DFT results

GGA-PBEsol gives Mo4Cu (space group P-1) a DOS within ~0.4 eV of EF of 0.877 states/eV per atom and a highest Γ-point phonon frequency of the simulation cell of 242.4 cm^-1.

r2SCAN-L predicts that Rh2AgSn (space group Fm-3m) has a cell volume per atom of 16.2 A^3/atom.

r²SCAN gives Ga7P2As3Sb2 (space group R3m) a cell volume per atom of 23.7 A^3/atom.

r2SCAN+D3(BJ)-ATM predicts that Au2AgZn (space group P4/mmm) has a formation enthalpy of -0.16 eV per atom.

HSE06+D3 predicts that Ca3At2I4 (space group P-1) has a crystal density of 4.479 g/cm^3, a mean NN distance of 3.163 angstrom, a unit-cell parameter a of 7.865 angstrom, a b lattice parameter of 7.867 angstrom, a c-axis lattice parameter of 8.537 angstrom and an average distance d_avg from At to the 3 nearest atoms of 3.230 angstrom.

MACE-MPA-0+D3(BJ) (machine-learned potential) gives 1T-PtS2 ([1-100]–[0001] shear strain: +2.25%) a lowest optical phonon frequency at Γ (imaginary shown as negative) of 275.9 cm^-1.

HSEsol gives BaAg2 (space group P6/mmm) a bulk modulus K of 36 GPa.

SG4 gives Sc2ZnAl (space group P4/mmm) (+2% biaxial strain in the (110) plane) a DOS within ~0.2 eV of EF of 0.649 states/eV per atom, a mean Fermi speed of 3.500 10⁵ m/s, a strain energy Es of 8.184 meV per atom and a mean in-plane stress (negative in compression) of 3.517 GPa.

rVV10 predicts that SnGeO2 (space group Pc) has a cell volume per atom of 18.4 A^3/atom.

HSE gives MgHfAg4 (space group Cmmm) a cell volume per atom of 18.2 A^3/atom.

PET-OMat-S (machine-learned potential) predicts that Sc2In2BN5 (space group R3m) has a cell volume per atom of 10.9 A^3/atom.

r2SCAN+D4 gives beta-Ga2O3 (space group C2/m) (+2.4% biaxial strain in the (100) plane) (remark: without LO-TO splitting) a highest phonon wavenumber at q = 0 (without LO–TO splitting) of 744 cm^-1. When unstrained Ga2O3 (beta (monoclinic), C2/m) is measured, the highest zone-centre phonon is 766.2 cm⁻¹ (single crystal, Raman spectroscopy).

GGA-PBEsol predicts that CaPt3Si (space group I4mm) has an elastic modulus C33 of 272.1 GPa, an elastic modulus C44 of 57.97 GPa, a Drude plasma energy ħω_p averaged over directions of 3.261 eV, a free-carrier plasma energy in the ab plane of 3.188 eV, an ωp ∥ c of 3.401 eV and a mean ρ0 × λ over crystal directions of 28.32 10⁻¹⁶ Ω m².

GGA-PBEsol gives Sn2TaNbO7 (space group Cm) (uniaxial [001] strain of +2%) a strain energy Es of 1.459 meV per atom and a stress along the uniaxial loading direction (positive for tension) of 1.618 GPa.

HSE gives Ti2Ni (space group I4/mmm) (on the lattice of Ti2Pd) a DOS within ~0.2 eV of EF of 0.620 states/eV per atom and a mean Fermi speed of 4.552 10⁵ m/s.

rVV10 gives La2TeSeS (space group P2/m) an electron effective mass m* of 0.57 m₀.